{"compound": "strontium zirconium selenide (Sr6ZrSe8)", "space_group": "Fm-3m", "method": "PET-OMAD-S (machine-learned potential)", "minimum optical phonon frequency ω_min at the Γ point (imaginary modes negative) [cm⁻¹]": 64.13, "directionally averaged lattice thermal conductivity κ_L at 300 K [W/m·K]": 3.438, "mean κ_lat of the monoisotopic crystal at T = 300 K [W/m·K]": 3.488}
{"compound": "magnesium lutetium hafnium oxide (MgLu2HfO6)", "space_group": "R3", "method": "GGA-PBEsol", "minimum optical phonon frequency ω_min at the Γ point (imaginary modes negative) [cm⁻¹]": 117.0, "mean electronic dielectric constant ε_∞": 4.217, "directionally averaged long-wavelength refractive index": 2.054, "birefringence n_∥ − n_⊥ relative to the optic axis": -0.058}
{"compound": "B2 CoSi", "system": "under uniaxial strain of +1% in the [001] direction, other dimensions fixed", "method": "r²SCAN", "minimum optical phonon frequency ω_min at the Γ point (imaginary modes negative) [cm⁻¹]": 283.4}
{"compound": "In-Pd-Zn compound In2Pd3Zn", "space_group": "P4/mmm", "method": "HSE", "minimum optical phonon frequency ω_min at the Γ point (imaginary modes negative) [cm⁻¹]": 70.43}
{"compound": "Ga5AlN5As", "space_group": "P3m1", "method": "r²SCAN", "minimum optical phonon frequency ω_min at the Γ point (imaginary modes negative) [cm⁻¹]": 56.28}
{"compound": "InSb3Se3Te3", "space_group": "Pm", "method": "r2SCAN+rVV10", "minimum optical phonon frequency ω_min at the Γ point (imaginary modes negative) [cm⁻¹]": 40.32}
{"compound": "Ca3NP", "space_group": "P63/mmc", "method": "r²SCAN", "minimum optical phonon frequency ω_min at the Γ point (imaginary modes negative) [cm⁻¹]": -39.01}
{"compound": "monoclinic Ga2O3", "system": "at 5 GPa", "method": "GGA-PBEsol", "minimum optical phonon frequency ω_min at the Γ point (imaginary modes negative) [cm⁻¹]": 105.1, "directionally averaged lattice thermal conductivity κ_L at 300 K [W/m·K]": 18.89, "mean κ_lat of the monoisotopic crystal at T = 300 K [W/m·K]": 19.10, "measured": "Ga2O3 (β, C2/m) at ambient pressure: thermal conductivity 21 W/(m K)"}
{"compound": "BaZrP2O8", "space_group": "P-3m1", "method": "HSE", "minimum optical phonon frequency ω_min at the Γ point (imaginary modes negative) [cm⁻¹]": -38.88}
{"compound": "FrCsAt2", "space_group": "P4/mmm", "system": "(001) in-plane biaxial strain of +0.8%", "method": "GGA-PBEsol", "minimum optical phonon frequency ω_min at the Γ point (imaginary modes negative) [cm⁻¹]": 29.83, "mean electronic dielectric constant ε_∞": 3.935, "directionally averaged long-wavelength refractive index": 1.984, "birefringence n_∥ − n_⊥ relative to the optic axis": 0.000}
{"compound": "ordered Be2Zr0.5Ti0.5", "space_group": "Immm", "system": "(001) in-plane biaxial strain of +1%", "method": "PET-MAD-S 1.6 (machine-learned potential)", "minimum optical phonon frequency ω_min at the Γ point (imaginary modes negative) [cm⁻¹]": -54.57}
{"compound": "VMoS2Se2", "space_group": "P-6m2", "method": "rVV10", "minimum optical phonon frequency ω_min at the Γ point (imaginary modes negative) [cm⁻¹]": 28.38}
{"compound": "Ca-Rh-Ni-Zn compound Ca2RhNiZn", "space_group": "Imm2", "system": "at 9 GPa", "method": "GGA-PBEsol", "minimum optical phonon frequency ω_min at the Γ point (imaginary modes negative) [cm⁻¹]": 116.6}
{"compound": "silver mercury tin sulfide (Ag2HgSnS4)", "space_group": "I-42m", "system": "-0.5% uniaxial deformation along [001]", "method": "r²SCAN", "minimum optical phonon frequency ω_min at the Γ point (imaginary modes negative) [cm⁻¹]": 23.09}
{"compound": "Ba3NF3", "space_group": "Pm-3m", "method": "GGA-PBEsol", "remark": "doubtful: two programs disagree under PBEsol", "minimum optical phonon frequency ω_min at the Γ point (imaginary modes negative) [cm⁻¹]": -195.5}
{"compound": "Li2CdI4", "space_group": "I-42m", "method": "PET-OMat-S (machine-learned potential)", "minimum optical phonon frequency ω_min at the Γ point (imaginary modes negative) [cm⁻¹]": 37.86}
{"compound": "Mn-Co-Ru-Sn compound MnCoRuSn", "space_group": "Pmmm", "method": "r²SCAN", "minimum optical phonon frequency ω_min at the Γ point (imaginary modes negative) [cm⁻¹]": 101.7}
{"compound": "half-Heusler YPdSb", "space_group": "F-43m", "method": "GGA-PBEsol", "minimum optical phonon frequency ω_min at the Γ point (imaginary modes negative) [cm⁻¹]": 149.6, "directionally averaged lattice thermal conductivity κ_L at 300 K [W/m·K]": 8.276, "mean κ_lat of the monoisotopic crystal at T = 300 K [W/m·K]": 8.480, "measured": "thermal conductivity 2.4 W/(m K) (300 K, lattice part)"}
{"compound": "AgMgInSe3", "space_group": "Cm", "method": "PET-OMat-S (machine-learned potential)", "minimum optical phonon frequency ω_min at the Γ point (imaginary modes negative) [cm⁻¹]": 31.71, "directionally averaged lattice thermal conductivity κ_L at 300 K [W/m·K]": 1.447, "mean κ_lat of the monoisotopic crystal at T = 300 K [W/m·K]": 1.457}
{"compound": "B27 TiSi", "method": "CHGNet 0.3.0 (machine-learned potential)", "minimum optical phonon frequency ω_min at the Γ point (imaginary modes negative) [cm⁻¹]": 114.4}
{"compound": "Mn-Co-Sn compound Mn2CoSn", "space_group": "F-43m", "method": "HSE", "minimum optical phonon frequency ω_min at the Γ point (imaginary modes negative) [cm⁻¹]": 133.3}
{"compound": "Nb4CN3", "space_group": "P2/m", "method": "GGA-PBEsol", "minimum optical phonon frequency ω_min at the Γ point (imaginary modes negative) [cm⁻¹]": 170.6, "electron-phonon coupling parameter": 0.335, "conduction-electron mean free path at 300 K [nm]": 8.421}
{"compound": "ZrTiCSe", "space_group": "R3m", "method": "GGA-PBEsol", "minimum optical phonon frequency ω_min at the Γ point (imaginary modes negative) [cm⁻¹]": 190.4}
{"compound": "In-Cu compound InCu", "space_group": "P63/mmc", "system": "at 5 GPa", "method": "SOGGA", "minimum optical phonon frequency ω_min at the Γ point (imaginary modes negative) [cm⁻¹]": 119.6}